When Pt<sub>2</sub>CrV [P4/mmm] (double counting: fixed, kelvin: 600) is calculated with PBEsol+DMFT at 600 K with a fixed double counting, paramagnetic, the band gap of the paramagnetic state from DMFT is 0.0 eV, the maximum persistent local magnetic moment along one axis in the paramagnetic state (DMFT) is 3.1 μ_B and the maximum DMFT instantaneous local moment √⟨m_z²⟩ is 3.48 μ_B. We ran r2SCAN+rVV10 on alumina trihydrate (Al(OH)<sub>3</sub>) [P1] and found that its volume per atom is 7 A^3/atom. When Al(OH)3 (P21/c) is measured, the volume is 7.39 Å³/atom (diffraction). We ran r2SCAN+rVV10 with independent particles and HSE06's gap, at 589 nm on PdRb<sub>2</sub>S<sub>6</sub> [P4<sub>2</sub>/m] (gap: HSE06, wavelength: 589, thickness: 500) and found that its refractive index at 589 nm (for photon energies below the direct gap) is 2.60 and its double refraction at 589 nm (if that is longer than the direct-gap wavelength) is 0.017. We ran r2SCAN+U on Cu2Ni2MnF10 [P21/c] and found that its density ρ is 4.68 g/cm3 and its energy relative to competing phases is 14 meV atom⁻¹. When K2HgSn [Cmcm] is calculated with r2SCAN meta-GGA, the volume per atom is 38 A^3/atom. When Bi<sub>2</sub>YLiNa<sub>2</sub> [P-4m2] is calculated with r2SCAN+rVV10, the density ρ is 4.92 g/cm3, the energy relative to competing phases is 75 meV atom⁻¹ and the E<sub>coh</sub> per atom is 2.89 eV/atom. When TaYN<sub>2</sub> [P6<sub>3</sub>/mmc] (compare: mixture) is calculated with DFT (PBEsol), the GGA-PBEsol atomic volume is 11.82 A^3/atom and the PBEsol formation energy is -1.629 eV/atom. When AcCs<sub>3</sub>F<sub>6</sub> [R-3] is calculated with r2SCAN meta-GGA, the volume per atom is 29 A^3/atom. When Al<sub>2</sub>Ca<sub>3</sub>Si<sub>2</sub> [Immm] is calculated with r2SCAN meta-GGA, the total magnetic moment per atom is 0.0 μB per atom. We ran r2SCAN+U on PtNi<sub>2</sub>O<sub>4</sub> [Cmmm] and found that its E<sub>form</sub> is -1.0 eV/atom. We ran HSE06 hybrid DFT on NaCuSnSe2 [P4/nmm] and found that its E<sub>form</sub> is -0.6 eV/atom. When A-type lanthanum(III) oxide is calculated with r2SCAN meta-GGA, the E<sub>form</sub> is -3.7 eV/atom. In the lab, La2O3 (P-3m1) shows a formation enthalpy of -1794 kJ/mol (A-type). When CaCrSb [P4/nmm] is calculated with r2SCAN meta-GGA, the E<sub>form</sub> is -0.7 eV/atom. We ran DFT (PBE) on Ta<sub>2</sub>Lu<sub>4</sub>O<sub>11</sub> [C2] and found that its total magnetic moment per atom is 0.0 μB per atom. We ran r2SCAN+rVV10 on BiAuSrBa [F-43m] and found that its E<sub>form</sub> is -1.0 eV/atom. We ran r2SCANh on V6O11 [P-1] and found that its calculated min. direct gap is 0.34 eV and its density ρ is 4.71 g/cm3.